Computed values

YHS (P-6m2) by HSE => average volume per atom 15.0 Å³ per atom
LiCoP (P4/nmm) by GGA-PBE => average volume per atom 13.1 Å³ per atom
RbNaAs2 (C2221) by r²SCAN+rVV10 => average volume per atom 30.3 Å³ per atom
TlAlSe2 (I4/mcm) by HSE => average volume per atom 26.8 Å³ per atom
K3Ag3As2 (R-3m) by r²SCAN => average volume per atom 27.6 Å³ per atom [lab value: volume = 27.64 Å³/atom (diffraction)]
ErB2C2 (P4/mbm) by r²SCAN => average volume per atom 9.9 Å³ per atom [lab value: volume = 9.97 Å³/atom (diffraction)]
KAuSe (Cmcm) by r²SCAN+rVV10 => average volume per atom 28.6 Å³ per atom [lab value: volume = 29.27 Å³/atom (diffraction)]
SnTaSe2 (P-6m2) by r²SCAN+rVV10 => average volume per atom 23.3 Å³ per atom
LuAuS2 (R-3m) by r²SCAN+rVV10 => average volume per atom 24.6 Å³ per atom
PbO (P4/nmm) by r²SCAN => average volume per atom 21.2 Å³ per atom [lab value: volume = 19.67 Å³/atom (182 K, diffraction)]
HfMoAl (Cmcm) by r²SCAN => average volume per atom 17.5 Å³ per atom
LiGeBr3 (P1) by r²SCAN => average volume per atom 29.6 Å³ per atom
CaTl2Pb (I4/mmm) by GGA-PBEsol => average volume per atom 27.9 Å³ per atom
PdAs2H (Pmna) by r²SCAN => average volume per atom 15.1 Å³ per atom
MgRhSi (Pnma) by r²SCAN => average volume per atom 15.3 Å³ per atom
InNbS2 (R3m) by r²SCAN => average volume per atom 21.1 Å³ per atom
CaAl2Se4 (Cccm) by r²SCAN => average volume per atom 25.4 Å³ per atom
Li7Mn2O6F3 (R-3) by r²SCAN+U => average volume per atom 8.1 Å³ per atom
WGaAl4 (P6322) by r²SCAN => average volume per atom 15.1 Å³ per atom
BiSiB3O8 (P21/c) by LDA => average volume per atom 9.6 Å³ per atom
LaZn4Ga (P-6m2) by GGA-PBEsol => average volume per atom 17.8 Å³ per atom
Zr2CoAs2 (P63/mmc) by r²SCAN => average volume per atom 17.4 Å³ per atom
CsAgZnTe2 (I-4m2) by r²SCAN+rVV10 => average volume per atom 31.2 Å³ per atom
Li2BaSrSb2 (P63/mmc) by r²SCAN+rVV10 => average volume per atom 29.6 Å³ per atom